PET-OMat-S (machine-learned potential) predicts that Ga2AlP2Sb (#156) has a shear modulus (Hill average) of 36.74 GPa, a Young's modulus (Hill average) of 92.04 GPa, an elastic constant C11 of 114.6 GPa, an elastic constant C12 of 35.67 GPa, an elastic constant C13 of 31.29 GPa and an elastic constant C33 of 132.9 GPa.
PET-OMAD-S (machine-learned potential) gives KTaS3 (potassium tantalum sulfide) (#160) (remark: doubtful) a shear modulus (Hill average) of 45.76 GPa, a Young's modulus (Hill average) of 116.7 GPa, an elastic constant C11 of 143.8 GPa, an elastic constant C12 of 50.56 GPa, an elastic constant C13 of 64.85 GPa and an elastic constant C33 of 129.8 GPa.
GFN1-xTB (tight binding) gives zinc-blende GaP (F-43m) a shear modulus (Hill average) of 39.10 GPa, a Young's modulus (Hill average) of 98.60 GPa, an elastic constant C11 of 105.3 GPa, an elastic constant C12 of 50.37 GPa, an elastic constant C44 of 49.54 GPa and a Poisson's ratio (Hill average) of 0.261. Measurements on it find a shear modulus of 56 GPa (polycrystal, 298 K), a Young's modulus of 142.9 GPa (zincblende, isotropic polycrystal average), a C11 of 140.5 GPa (cubic), a C12 of 62.5 GPa (cubic, single crystal), a C44 of 70.5 GPa (single crystal, 298 K) and a Poisson's ratio of 0.31 (single crystal).
PBEsol predicts that alpha-quartz silica has a shear modulus (Hill average) of 34.80 GPa, a Young's modulus (Hill average) of 80.66 GPa, an elastic constant C11 of 70.37 GPa, an elastic constant C12 of 18.40 GPa and an elastic constant C13 of 17.52 GPa. Experimentally, it has a shear modulus of 45 GPa (quartz), a Young's modulus of 76 GPa (quartz, single crystal, whisker, along whisker axis), a C11 of 86.83 GPa (α-quartz), a C12 of 6.7 GPa (α (trigonal), single crystal, 298 K) and a C13 of 11.9 GPa (α-quartz, 298 K, constant electric field).
PET-MAD-S 1.6 (machine-learned potential) gives lanthanum monotelluride (#221) a shear modulus (Hill average) of 21.72 GPa, a Young's modulus (Hill average) of 57.27 GPa, an energy relative to the rocksalt structure of 260.3 meV/atom, a Poisson's ratio (Hill average) of 0.319, a longitudinal speed of sound in a polycrystal of 3.367 km/s and a transverse speed of sound in a polycrystal of 1.737 km/s.
SevenNet-l3i5 (machine-learned potential) predicts that BaYAs (barium yttrium arsenide) (#139) has a shear modulus (Hill average) of 22.27 GPa, a Young's modulus (Hill average) of 58.13 GPa, an elastic constant C11 of 79.02 GPa, an elastic constant C12 of 39.00 GPa, an elastic constant C13 of 29.17 GPa and an elastic constant C33 of 94.60 GPa.
SevenNet-l3i5 (machine-learned potential) predicts that GaYN2 (Pmc21) has a shear modulus (Hill average) of 32.27 GPa, a Young's modulus (Hill average) of 89.50 GPa, a Poisson's ratio (Hill average) of 0.387, a longitudinal speed of sound in a polycrystal of 5.795 km/s, a transverse speed of sound in a polycrystal of 2.489 km/s and an elastic Debye temperature of 340.5 K.
r²SCAN gives Ga3P2Sb (#156) a shear modulus (Hill average) of 46.10 GPa, a Young's modulus (Hill average) of 114.5 GPa, an elastic constant C11 of 140.8 GPa, an elastic constant C12 of 42.10 GPa and an elastic constant C13 of 35.27 GPa.
PET-OMat-S (machine-learned potential) gives HfZrVN3 (hafnium zirconium vanadium nitride) (#156) a shear modulus (Hill average) of 131.8 GPa, a Young's modulus (Hill average) of 332.5 GPa, an elastic constant C11 of 385.0 GPa, an elastic constant C12 of 139.6 GPa, an elastic constant C13 of 165.2 GPa and an elastic constant C33 of 385.3 GPa.
LDA gives wurtzite indium antimonide (remark: doubtful) a shear modulus (Hill average) of 20.03 GPa, a Young's modulus (Hill average) of 52.55 GPa, an elastic constant C11 of 74.54 GPa, an elastic constant C12 of 38.20 GPa, an elastic constant C13 of 25.21 GPa and an elastic constant C33 of 91.97 GPa. As measured, InSb (F-43m) has a shear modulus of 23 GPa (isotropic average). As measured, InSb (zincblende, F-43m) has a Young's modulus of 61.9 GPa (isotropic polycrystal average).
PBE gives wurtzite cadmium selenide (#186) a shear modulus (Hill average) of 14.91 GPa, a Young's modulus (Hill average) of 40.32 GPa, an elastic constant C11 of 66.51 GPa, an elastic constant C12 of 37.93 GPa and an elastic constant C13 of 31.19 GPa. Measurements on CdSe (P63mc) find a shear modulus of 15.3 GPa, a Young's modulus of 42 GPa, a C11 of 74 GPa (single crystal, 298 K), a C12 of 45.2 GPa and a C13 of 39.3 GPa (hexagonal, point group 6mm, single crystal).
PET-OMAD-S (machine-learned potential) gives ZrWN (P4/nmm) a shear modulus (Hill average) of 52.32 GPa, a Young's modulus (Hill average) of 142.6 GPa, an elastic constant C11 of 288.4 GPa, an elastic constant C12 of 233.8 GPa, an elastic constant C13 of 108.3 GPa and an elastic constant C33 of 187.1 GPa.
MACE-MPA-0 (machine-learned potential) gives ordered EuIn0.5Al1.5 (#166) a shear modulus (Hill average) of 43.62 GPa, a Young's modulus (Hill average) of 99.33 GPa, an elastic constant C11 of 102.5 GPa, an elastic constant C12 of 17.29 GPa, an elastic constant C13 of 18.53 GPa and an elastic constant C33 of 98.71 GPa.
MACE-MPA-0 (machine-learned potential) gives ordered Hf0.25Zr0.75O2 (#21) a shear modulus (Hill average) of 35.00 GPa, a Young's modulus (Hill average) of 97.69 GPa, a Poisson's ratio (Hill average) of 0.396, a longitudinal speed of sound in a polycrystal of 6.120 km/s, a transverse speed of sound in a polycrystal of 2.541 km/s and an elastic Debye temperature of 348.5 K.
MACE-MPA-0 (machine-learned potential) gives BaSrRu2O6 (barium strontium ruthenium oxide) (#225) a shear modulus (Hill average) of 60.96 GPa, a Young's modulus (Hill average) of 162.8 GPa, an elastic constant C11 of 230.1 GPa, an elastic constant C12 of 132.2 GPa, an elastic constant C44 of 70.56 GPa and a Poisson's ratio (Hill average) of 0.335.
PET-OMAD-S (machine-learned potential) gives KYCu10 (P6/mmm) a shear modulus (Hill average) of 42.25 GPa, a Young's modulus (Hill average) of 110.8 GPa, an elastic constant C11 of 142.6 GPa, an elastic constant C12 of 67.34 GPa, an elastic constant C13 of 72.04 GPa and an elastic constant C33 of 179.8 GPa.
SevenNet-0+D3(BJ) (machine-learned potential) predicts that CuAg2TeS3I (#8) has a shear modulus (Hill average) of 5.63 GPa and a Young's modulus (Hill average) of 16.08 GPa.
Stillinger-Weber (force field) gives CdHgSSe (#156) a shear modulus (Hill average) of 28.42 GPa, a Young's modulus (Hill average) of 73.17 GPa, an elastic constant C11 of 96.49 GPa, an elastic constant C12 of 38.15 GPa, an elastic constant C13 of 35.97 GPa and an elastic constant C33 of 103.4 GPa.
EAM (force field) gives Fe2CoNi intermetallic (#187) a shear modulus (Hill average) of 43.99 GPa, a Young's modulus (Hill average) of 119.9 GPa, an elastic constant C11 of 215.0 GPa, an elastic constant C12 of 156.5 GPa, an elastic constant C13 of 74.62 GPa and an elastic constant C33 of 276.1 GPa.
SevenNet-l3i5 (machine-learned potential) gives MnZn2O3 (manganese zinc oxide) (#8) a shear modulus (Hill average) of 28.21 GPa, a Young's modulus (Hill average) of 77.78 GPa, a highest zone-centre vibration of the computed cell of 489.7 cm⁻¹, a Poisson's ratio (Hill average) of 0.379, a longitudinal speed of sound in a polycrystal of 5.385 km/s and a transverse speed of sound in a polycrystal of 2.381 km/s.
PET-MAD-S 1.6 (machine-learned potential) gives ruthenium(IV) oxide (#136) a shear modulus (Hill average) of 108.6 GPa, a Young's modulus (Hill average) of 283.8 GPa, an elastic constant C11 of 292.3 GPa, an elastic constant C12 of 221.8 GPa, an elastic constant C13 of 173.1 GPa and an elastic constant C33 of 514.8 GPa.
PBEsol gives LiInSe2 (P3m1) a shear modulus (Hill average) of 11.49 GPa, a Young's modulus (Hill average) of 30.67 GPa, an elastic constant C11 of 58.42 GPa, an elastic constant C12 of 31.09 GPa, an elastic constant C13 of 16.90 GPa and an elastic constant C33 of 41.46 GPa.
PET-OMAD-S (machine-learned potential) predicts that GaAlAsSb (#160) has a shear modulus (Hill average) of 30.20 GPa, a Young's modulus (Hill average) of 76.45 GPa, an elastic constant C11 of 97.06 GPa, an elastic constant C12 of 31.59 GPa, an elastic constant C13 of 30.76 GPa and an elastic constant C33 of 109.2 GPa.
PBE gives cubic indium phosphide (#216) a shear modulus (Hill average) of 31.29 GPa, a Young's modulus (Hill average) of 79.92 GPa, an elastic constant C11 of 87.10 GPa, an elastic constant C12 of 46.10 GPa and an elastic constant C44 of 41.54 GPa. When it is measured, the shear modulus is 34 GPa, the Young's modulus is 86 GPa, the C11 is 102.2 GPa (single crystal, 298 K), the C12 is 57.6 GPa (single crystal, 298 K) and the C44 is 46 GPa (single crystal, 298 K).
MACE-MPA-0 (machine-learned potential) gives WHfCAl (#160) a shear modulus (Hill average) of 76.27 GPa, a Young's modulus (Hill average) of 201.1 GPa, an elastic constant C11 of 298.8 GPa, an elastic constant C12 of 114.2 GPa, an elastic constant C13 of 126.2 GPa and an elastic constant C33 of 329.8 GPa.
PET-OMat-S (machine-learned potential) predicts that PbSb (lead antimonide) (#225) has a shear modulus (Hill average) of 7.20 GPa, a Young's modulus (Hill average) of 20.29 GPa, an elastic constant C11 of 78.92 GPa, an elastic constant C12 of 16.49 GPa, an elastic constant C44 of 0.86 GPa and a Poisson's ratio (Hill average) of 0.409.
PET-OMAD-S (machine-learned potential) gives K4ZnPAs (R3m) a shear modulus (Hill average) of 7.25 GPa, a Young's modulus (Hill average) of 19.00 GPa, an elastic constant C11 of 29.44 GPa, an elastic constant C12 of 10.50 GPa, an elastic constant C13 of 7.58 GPa and an elastic constant C33 of 40.76 GPa.
SevenNet-l3i5+D3(BJ) (machine-learned potential) gives Cd3BeSe2Te2 (P3m1) a shear modulus (Hill average) of 12.93 GPa, a Young's modulus (Hill average) of 35.55 GPa, an elastic constant C11 of 61.90 GPa, an elastic constant C12 of 39.75 GPa, an elastic constant C13 of 34.46 GPa and an elastic constant C33 of 88.40 GPa.
MACE-MPA-0 (machine-learned potential) gives WSn2 intermetallic (#181) a shear modulus (Hill average) of 45.66 GPa, a Young's modulus (Hill average) of 119.2 GPa, an elastic constant C11 of 152.2 GPa, an elastic constant C12 of 45.59 GPa, an elastic constant C13 of 84.79 GPa and an elastic constant C33 of 229.2 GPa.
PET-OMat-S (machine-learned potential) predicts that CdSn3Te4 (Pm-3m) has a shear modulus (Hill average) of 21.00 GPa, a Young's modulus (Hill average) of 53.55 GPa, an elastic constant C11 of 94.60 GPa, an elastic constant C12 of 12.17 GPa, an elastic constant C44 of 12.89 GPa and a highest zone-centre vibration of the computed cell of 120.2 cm⁻¹.
SevenNet-l3i5 (machine-learned potential) gives Na2LiGa3S3Se3 (#159) a shear modulus (Hill average) of 10.61 GPa, a Young's modulus (Hill average) of 29.68 GPa, a highest zone-centre vibration of the computed cell of 290.8 cm⁻¹, an energy relative to the P31m order with 67% unlike pairs of -0.209 meV/atom, a Poisson's ratio (Hill average) of 0.399 and a longitudinal speed of sound in a polycrystal of 3.927 km/s.
MACE-MPA-0 (machine-learned potential) gives Li2TaNbO6 (lithium tantalum niobium oxide) (#25) a shear modulus (Hill average) of 53.09 GPa, a Young's modulus (Hill average) of 135.4 GPa, a Poisson's ratio (Hill average) of 0.276, a longitudinal speed of sound in a polycrystal of 5.912 km/s, a transverse speed of sound in a polycrystal of 3.291 km/s and an elastic Debye temperature of 464.1 K.